Formula & Symmetry & System & Theory & Remark & Result & observed \\
\hline
BaLuV2O6 & Cmmm & - & PBE+U & - & mean atomic volume 12.0 A^3/atom & - \\
VNbC & P3m1, no. 156 & - & DFT (PBEsol) & - & formation energy per atom -0.48 eV atom⁻¹ & - \\
Li$_2$Ti$_2$CrO$_7$ & P2$_1$/m, no. 11 & - & PBE+U & - & formation energy per atom -2.83 eV atom⁻¹ & - \\
NiZn & R-3m, no. 166 & initial space group C2/m & r2SCAN meta-GGA & doubtful: it includes the strain energy of another functional's geometry & ΔE relative to the CsCl-type structure 118.0 meV/atom & - \\
CdSb & Pbca, no. 61 & +0.5% biaxial strain parallel to (001) & DFT (PBE) & - & E(ε) − E(0) 0.325 meV/atom; average in-plane stress (tensile positive) 0.349 GPa & - \\
Co3Ni2Si10 & Immm & +2% biaxial strain in the (001) plane & r2SCAN meta-GGA & - & lattice constant a 3.839 Å; lattice parameter b 5.434 Å; length of lattice vector c 18.57 Å; crystal density 4.929 g/cc; mean distance to the closest neighbouring atom 2.294 Å; shortest Ni–X distance (X in the first shell) 2.328 Å & - \\
Ag & Fm-3m & - & SevenNet-0 (machine-learned potential) & - & mean atomic volume 18.1 A^3/atom & volume 16.87 Å³/atom (diffraction) \\
In$_3$GaN$_3$As & P3m1, no. 156 & +2% biaxial strain parallel to (11-20) & SevenNet-0 (machine-learned potential) & doubtful: it relaxed to a cell whose proportions differ from the given one's by over 8%; without LO-TO splitting & ω$_{max}$(Γ) 479 cm^-1 & - \\
MoCd$_6$ & Fm-3m, no. 225 & - & TPSS & - & calculated electronic band gap 0.00 eV & - \\
PtPdNi2Ge4 & Pm & +2% biaxial strain in the (001) plane & DFT (PBE) & - & calculated electronic band gap 0.00 eV & - \\
TiWPtAl & P4mm, no. 99 & - & SevenNet-l3i5 (machine-learned potential) & - & shear modulus (VRH average) 61.50 GPa; Hill-averaged Young's modulus 167.2 GPa; elastic stiffness constant C$_{11}$ 233.2 GPa; elastic stiffness constant C$_{12}$ 179.5 GPa; elastic stiffness constant C$_{13}$ 176.4 GPa; elastic stiffness constant C$_{33}$ 256.3 GPa & - \\
InGa$_3$O$_6$ & Cm, no. 8 & +4.5% biaxial strain parallel to (001) & HSE06@PBE & - & calculated electronic band gap 2.58 eV & (In0.25Ga0.75)2O3 (alloy): band gap 4.55 eV (film) \\